First-principles data

We ran vdW-DF2 on Ba<sub>3</sub>Tb<sub>2</sub>P<sub>4</sub>S<sub>16</sub> [Pbcn] and found that its volume per atom is 27.1 A^3/atom. When it is measured, the volume is 24.74 Å³/atom (293 K, diffraction).
When zircon-type ScPO<sub>4</sub> is calculated with SCAN, the volume per atom is 10.4 A^3/atom. Experiment gives it a volume of 10.43 Å³/atom (diffraction).